DFT results

When the (110) surface plane of rocksalt CTa (Fm$\bar{3}$m, cubic) (thickness t = 7.9 Å) is calculated with GGA-PBEsol, the mean nearest-neighbour distance is 2.145 angstrom, the film thickness (nucleus to nucleus) is 6.310 angstrom and the smallest interatomic separation is 2.085 angstrom. Experimentally, the (001) surface of Fe (Im-3m) has a work function of 4.67 eV ((001) face). We ran GGA-PBE on the (001) surface of bcc Fe (Im-3m) (18.5 Å film) and found that its E$_{vac}$ − E$_{F}$ is 3.89 eV. When the (100) surface plane of alpha-H$_{2}$Mg (thickness t = 6.8 Å) is calculated with GGA-PBE, the electron affinity χ is 2.75 eV. In the lab, AlAs (F-43m) shows an ionisation energy of 6 eV. When the (001) surface plane of AlAs (Pa$\bar{3}$, cubic) (thickness t = 10.4 Å) is calculated with HSE06@PBE, the VBM depth below vacuum is 5.74 eV. When the (100) surface plane of perovskite GeMgO$_{3}$ (thickness t = 7.7 Å) is calculated with GGA-PBEsol, the electron affinity χ is 4.50 eV. When a neutral Ta vacancy in K2TaNbO6 (Fm-3m) (40-atom cell, from the pure elements) is calculated with r²SCAN, the ΔE$_{f}$ is 18.98 eV. When a copper dopant on a nickel site (Cu$_{Ni}$) in BLaNNi (P4/nmm, tetragonal) (1 out of 8) is calculated with PET-OMat-S (machine-learned potential), the substitution energy E$_{sub}$ is 0.72 eV. When AsNb$_{2}$P$_{3}$Ta$_{2}$ (Cm, monoclinic) is calculated with GGA-PBE, the Nb$_{4}$AsP$_{3}$–Ta$_{4}$AsP$_{3}$ mixing energy (Cm endmembers as reference) is -1.100 meV per atom.